Calculated properties

compound & space group & case & theory & remark & result & experiment \\
\hline
ordered Sc0.75In0.25N & Pm-3m & under an applied pressure of 2.5 GPa & DFT (r2SCAN) & - & theoretical smallest direct gap 1.109 eV & - \\
MgHgZn2Se4 & P-4m2 & -3% biaxial strain parallel to (001) & WC & - & theoretical smallest direct gap 0.852 eV & - \\
Rb2AuI & Cmcm & - & CAM-B3LYP & - & theoretical smallest direct gap 4.171 eV; shear modulus (Hill average) 5.14 GPa; Young's modulus (Hill average) 13.14 GPa; Poisson's ratio (Hill average) 0.279; longitudinal speed of sound in a polycrystal 1.949 km/s; transverse speed of sound in a polycrystal 1.079 km/s & - \\
Sr2Sn & Fm-3m & - & PBE0 & - & theoretical smallest direct gap 1.528 eV & - \\
Ga2S3 & Pbcn & - & DD-r²SCANH & - & theoretical smallest direct gap 1.910 eV & Ga2S3 (Cc): band gap 3.2 eV \\
Ba2AgCuS4 & C2/m & on the lattice of Sr2AgCuS4 & hybrid DFT (HSE06) & - & theoretical smallest direct gap 1.114 eV & - \\
Cs2K2Mg4SbP3 & I4mm & lattice parameters set to Cs2K2Mg4SbAs3 values & GW (G0W0 from r²SCAN) & - & theoretical smallest direct gap 2.146 eV & - \\
Ba2LuVO6 & Fm-3m & - & DSH & - & theoretical smallest direct gap 3.706 eV & - \\
Rb2HgO2 & I4/mmm & -3% biaxial strain parallel to (110) & HSE06@PBE & - & theoretical smallest direct gap 3.771 eV & - \\
In3Al2P3As2 & Imm2 & +2% biaxial strain in the (001) plane, other dimensions held & hybrid DFT (HSE06) & - & theoretical smallest direct gap 1.408 eV; energy relative to the unstrained cell 9.514 meV/atom; mean in-plane stress, positive in tension 2.985 GPa & - \\
CdPbTe2 & R3m & - & r²SCAN+rVV10 & - & theoretical smallest direct gap 1.292 eV & - \\
Ba4PbO5 & I4 & +3% biaxial strain parallel to (001) & evGW0@r²SCAN & - & theoretical smallest direct gap 3.685 eV & - \\
Cd3HgSe2Te2 & P3m1 & - & CAM-B3LYP & - & theoretical smallest direct gap 2.849 eV & - \\
Cu2InGaS4 & I-4 & uniaxially strained by +0.75% along [110] & DFT (PBEsol) & - & theoretical smallest direct gap 0.386 eV & - \\
SrSn2S3 & I4/mmm & - & AM05 & doubtful & theoretical smallest direct gap 0.253 eV & - \\
NbIrSn & F-43m & - & hybrid DFT (HSE06) & - & theoretical smallest direct gap 1.847 eV & - \\
Ba2Y2AgAuSe2Te4 & Amm2 & - & DFT (PBEsol) & - & theoretical smallest direct gap 0.959 eV & - \\
ZnCd2Se3 & P3m1 & - & hybrid DFT (HSE06) & - & theoretical smallest direct gap 1.579 eV & ZnCd2Se3 (alloy, P63mc): band gap 1.99 eV (295 K, photoluminescence) \\
BF2 & P21/c & at 1 GPa & PBE0 & - & theoretical smallest direct gap 7.587 eV & - \\
SiSb2Se4 & R-3m & - & r²SCAN+rVV10 & - & theoretical smallest direct gap 0.181 eV & - \\
GaAl2N3 & P-3m1 & at 6 GPa & MS-PBEl & - & theoretical smallest direct gap 4.559 eV & GaAl2N3 (alloy, P63mc): band gap 4.87 eV (film, optical transmittance and reflectance) \\
Al3P2As & I-4m2 & - & hybrid DFT (HSE06) & - & theoretical smallest direct gap 2.596 eV & - \\
ZrGe & F-43m & - & WC & doubtful: the gap is so narrow that the bands may be crossed or inverted & theoretical smallest direct gap 0.103 eV & - \\
CsK2Ag2H5 & C2/m & on the lattice of CsK2Na2H5 & hybrid DFT (HSE06) & - & theoretical smallest direct gap 2.752 eV & - \\